Calculated properties

As1 Mn1 Rh1 (space group No. 189) / DFT-PBEsol / mean atomic volume: 14.1 Å^3/atom; vs measured: volume = 15.02 Å³/atom (diffraction)
Nb1 O4 Ta1 (space group No. 65) / DFT-PBEsol / mean atomic volume: 11.7 Å^3/atom
C3 Si2 (space group No. 119), uniaxial strain ε = +2.4% along [001] / DFT (LDA) / mean atomic volume: 9.3 Å^3/atom
Hg2 Se1 Te1 (space group No. 156) / Stillinger-Weber (force field) / mean atomic volume: 30.8 Å^3/atom